First-principles data

Crystal	Symmetry	Theory	Remark	Volume [Å³ per atom]	observed
hexagonal NbHfN2	P-6m2	DFT (PBEsol)	-	10.9	-
trigonal MgCd2SeTe2	P3m1	DFT (PBE)	-	33.3	-
monoclinic ordered Sc0.75In0.25N	P2/c	r2SCAN meta-GGA	-	11.8	-
trigonal AlIn2Sb3	P3m1	DFT (PBEsol)	-	32.8	-
hexagonal GaBNAs	P-6m2	PBE+D3(BJ)	-	15.9	-
rock-salt ZrN	Fm-3m	PET-MAD-S 1.6 (machine-learned potential)	-	12.2	volume 11.99 Å³/atom (diffraction)
monoclinic Bi4PO4Cl	C2/m	MACE-MPA-0 (machine-learned potential)	-	20.2	-
MgZnHg2Te4	I-4	DFT (PBE)	-	34.6	-
rhombohedral GaInSSe	R3m	PBE+D3(BJ)	-	25.1	-
orthorhombic iron(II) sulfide (FeS)	Pnma	MACE-MPA-0 (machine-learned potential)	-	11.9	FeS (P-62c): volume 15.08 Å³/atom (294 K, diffraction)
paracostibite cobalt antimony sulfide	-	PET-MAD-S 1.6 (machine-learned potential)	-	16.8	volume 16.90 Å³/atom (diffraction)
MgSn2ZnO4	P4/mmm	RPBE	-	14.4	-
MnAu2	I4/mmm	DFT-LDA	-	15.6	-
Li4Mn3FeAs4O16	Pm	CHGNet 0.3.0 (machine-learned potential)	not the ground state	12.0	-
monoclinic ordered Sn0.75Si0.25O2	C2/m	MACE-MPA-0+D3(BJ) (machine-learned potential)	-	11.1	-
tetragonal YLaN2	P4/mmm	r2SCAN meta-GGA	-	16.7	-
nickel (Ni)	-	DFT-LDA	-	10.0	volume 10.94 Å³/atom (293 K, diffraction)
TaNbWC3	Imm2	DFT (PBE)	-	10.9	-
monoclinic Ga2InAlAs4	Pm	DFT (PBEsol)	-	24.1	-
hexagonal ordered Ta0.5Nb0.5N	P-6	DFT-LDA	-	11.0	-
Hf2SiGeO8	Cmmm	MACE-MPA-0 (machine-learned potential)	-	10.7	-
MnCo3Si4	R3	DFT (PBEsol)	-	10.8	-
rhombohedral NiCoSi4	R-3m	PET-OMat-S (machine-learned potential)	-	13.0	-
Ta	Im-3m	MACE-MPA-0 (machine-learned potential)	-	18.3	volume 18.01 Å³/atom (diffraction)